We ran r2SCAN on Co4Pt5Ni (P4/mmm) and found that its lattice parameter a is 2.683 Å and its lattice parameter c is 18.46 Å.

When ZrIn2Al intermetallic (I4/mmm, no. 139) is calculated with r2SCAN, the lattice parameter a is 4.137 Å and the lattice parameter c is 9.643 Å.

When AgIn intermetallic (P6/mmm, no. 191) is calculated with r2SCAN, the lattice parameter a is 5.764 Å and the lattice parameter c is 4.772 Å.

When Cs2AgAuCl2Br4 (I4/mmm) is calculated with HSE06, the lattice parameter a is 7.776 Å, the lattice parameter c is 11.56 Å, the D_calc is 4.566 g/cm³, the avg. NN distance r_NN is 2.724 Å and the smallest interatomic separation is 2.376 Å.

We ran r2SCAN on a N-for-O substitution (3-fold site) in weberite-type Na2Te2O7 (1 in 28) and found that its lattice parameter a is 7.262 Å, its unit-cell parameter b is 10.14 Å, its lattice parameter c is 7.477 Å, its average distance from the dopant site to its 2 nearest neighbors is 2.006 Å and its relative change in volume per atom is 0.537 %.

When a Lu-for-In substitution in antiperovskite Sc3InN (25% Lu) is calculated with r2SCAN, the lattice parameter a is 4.516 Å, the average distance from the dopant site to its 12 nearest neighbors is 3.190 Å and the relative change in volume per atom is 3.603 %.

When gold silver indium antimonide (Au7AgIn2Sb2) (I4/mmm, no. 139) is calculated with PBEsol, the lattice parameter a is 3.971 Å and the lattice parameter c is 33.04 Å.

When Mo substituting for In in In2Si2O7 (C2/m) (1 in 6) is calculated with HSE06, the lattice parameter a is 6.619 Å, the unit-cell parameter b is 8.643 Å, the lattice parameter c is 4.693 Å, the average distance from the dopant site to its 6 nearest neighbors is 2.125 Å and the relative change in volume per atom is -0.566 %.

When GeSi8C3 (Pmm2) is calculated with r2SCAN, the lattice parameter a is 3.440 Å, the unit-cell parameter b is 10.61 Å and the lattice parameter c is 4.970 Å.

When a Pd-for-Pt substitution in Fe6CoPt intermetallic (I4/mmm, no. 139) (1 in 4) is calculated with PBEsol, the lattice parameter a is 5.753 Å, the lattice parameter c is 5.719 Å, the average distance from the dopant site to its 8 nearest neighbors is 2.482 Å and the relative change in volume per atom is -0.182 %.

When S substituting for Cl in Sr2CuO2Cl2 (I4/mmm) (1 in 10) is calculated with r2SCAN, the lattice parameter a is 3.963 Å, the lattice parameter c is 15.73 Å, the average distance from the dopant site to its 14 nearest neighbors is 3.251 Å and the relative change in volume per atom is -0.135 %.

When an O-for-N substitution (site 3 of 3) in Ti4VC2N3 (R3m, no. 160) (1 in 12) is calculated with r2SCAN, the lattice parameter a is 2.999 Å, the lattice parameter c is 36.78 Å, the average distance from the dopant site to its 6 nearest neighbors is 2.217 Å and the relative change in volume per atom is 0.345 %.

We ran r2SCAN on Zn substituting for Cd (site 2 of 2) in Cd2HgSe3 (R3) (1 in 8) and found that its lattice parameter a is 7.481 Å, its lattice parameter c is 21.18 Å, its average distance from the dopant site to its 4 nearest neighbors is 2.479 Å and its relative change in volume per atom is -2.006 %.

When a P-for-In substitution in indium arsenide (1 in 16) is calculated with r2SCAN, the lattice parameter a is 6.100 Å, the average distance from the dopant site to its 4 nearest neighbors is 2.539 Å and the relative change in volume per atom is -0.380 %.

We ran r2SCAN on a Se-for-Fe substitution in lithium lanthanum iron oxide (LiLa2FeO6) (R-3, no. 148) (1 in 4) (remark: not the ground state) and found that its lattice parameter a is 5.449 Å, its lattice parameter c is 13.13 Å, its average distance from the dopant site to its 6 nearest neighbors is 1.792 Å and its relative change in volume per atom is 0.368 %.

We ran r2SCAN on RbSnCl2I (P-1, no. 2) and found that its lattice parameter a is 6.339 Å, its unit-cell parameter b is 7.160 Å, its lattice parameter c is 8.366 Å, its D_calc is 3.609 g/cm³, its avg. NN distance r_NN is 2.763 Å and its smallest interatomic separation is 2.489 Å.

We ran HSE06 on RhAsP (P2_1/c, no. 14) and found that its lattice parameter a is 5.895 Å, its unit-cell parameter b is 5.914 Å, its lattice parameter c is 5.956 Å, its D_calc is 7.267 g/cm³, its avg. NN distance r_NN is 2.318 Å and its lattice parameter β (conventional cell) is 113.2 degrees.

We ran r2SCAN+D3(BJ) on an As-for-Se substitution (site 3 of 6) in niobium tungsten molybdenum selenide (NbWMoSe6) (Cm, no. 8) (1 in 18) and found that its lattice parameter a is 12.83 Å, its unit-cell parameter b is 3.359 Å, its lattice parameter c is 10.01 Å, its average distance from the dopant site to its 3 nearest neighbors is 2.547 Å and its relative change in volume per atom is -0.479 %.

When CaPd4Ga2Al intermetallic (R-3m, no. 166) is calculated with r2SCAN, the lattice parameter a is 4.329 Å and the lattice parameter c is 24.88 Å.

When Y3Au2Zn3 (Cmcm) is calculated with r2SCAN, the lattice parameter a is 4.453 Å, the unit-cell parameter b is 10.42 Å, the lattice parameter c is 14.69 Å, the D_calc is 8.352 g/cm³, the avg. NN distance r_NN is 2.747 Å and the smallest interatomic separation is 2.520 Å.

When Sn substituting for In (12-fold site) in YbCoIn5 (P4/mmm) (1 in 20) is calculated with r2SCAN, the lattice parameter a is 4.533 Å, the lattice parameter c is 7.472 Å, the average distance from the dopant site to its 12 nearest neighbors is 3.226 Å and the relative change in volume per atom is 0.166 %.

When Pd2Au6Al (C2/m) is calculated with PBEsol, the lattice parameter a is 14.25 Å, the unit-cell parameter b is 2.910 Å, the lattice parameter c is 7.082 Å, the D_calc is 16.29 g/cm³, the avg. NN distance r_NN is 2.682 Å and the lattice parameter β (conventional cell) is 99.16 degrees.

When Ti2Zn5Sn intermetallic (Pbam, no. 55) is calculated with r2SCAN, the lattice parameter a is 5.636 Å, the unit-cell parameter b is 11.23 Å and the lattice parameter c is 3.934 Å.

We ran PBEsol on Zn2SeTe (Cm) and found that its lattice parameter a is 15.35 Å, its unit-cell parameter b is 4.136 Å and its lattice parameter c is 9.844 Å.

We ran r2SCAN on CaAuAl intermetallic (Pnma, no. 62) and found that its lattice parameter a is 7.294 Å, its unit-cell parameter b is 4.502 Å and its lattice parameter c is 7.764 Å. In experiments on it, a = 7.282, b = 4.503, c = 7.789 Å (X-ray diffraction, on the paper's own axes).

We ran r2SCAN on Sc2NiIn8 intermetallic (P4/mmm, no. 123) and found that its lattice parameter a is 4.510 Å and its lattice parameter c is 11.74 Å.

We ran HSE06 on Mg2SnSiP4 (I-4, no. 82) and found that its lattice parameter a is 5.796 Å, its lattice parameter c is 10.87 Å, its D_calc is 2.905 g/cm³, its avg. NN distance r_NN is 2.359 Å and its smallest interatomic separation is 2.254 Å.

When a Te-for-S substitution in stannite Cu2HgGeS4 (1 in 16) is calculated with r2SCAN, the lattice parameter a is 5.551 Å, the lattice parameter c is 10.58 Å, the average distance from the dopant site to its 4 nearest neighbors is 2.594 Å and the relative change in volume per atom is 2.453 %.

We ran r2SCAN on CuHfNS (R-3m, no. 166) and found that its lattice parameter a is 3.634 Å and its lattice parameter c is 29.39 Å.

When mercury zinc selenide (HgZnSe2) (P-4m2, no. 115) is calculated with HSE06, the lattice parameter a is 4.179 Å and the lattice parameter c is 5.980 Å.

We ran PBEsol on La substituting for Sc in Sc2IrNi3 (R-3m) (1 in 8) and found that its lattice parameter a is 4.863 Å, its lattice parameter c is 12.55 Å, its average distance from the dopant site to its 16 nearest neighbors is 3.002 Å and its relative change in volume per atom is 2.405 %.

We ran r2SCAN on CdBiO3 (R3) and found that its lattice parameter a is 5.816 Å, its lattice parameter c is 14.76 Å, its D_calc is 8.513 g/cm³, its avg. NN distance r_NN is 2.174 Å and its average distance d_avg from Bi to the 6 nearest atoms is 2.248 Å.